Calculated properties

B1 LiCl; revPBE; c33 41.5 GPa; c44 23.3 GPa; c66 23.3 GPa; vs experimental value: C44 = 24.95 GPa (single crystal, 295 K)
C15 Pt2Gd; vdW-DF2; lattice parameter a 7.970 Å; vs experimental value: a = 7.635 Å (MgCu2 type, X-ray diffraction)
rocksalt TiN; BEEF-vdW; formation energy -1.64 eV atom⁻¹; vs experimental value: formation enthalpy = -338.1 kJ/mol (298 K)
cubic Laves phase Al2Y; revTPSS; lattice parameter a 7.829 Å; vs experimental value: a = 7.843 Å (Cu2Mg type)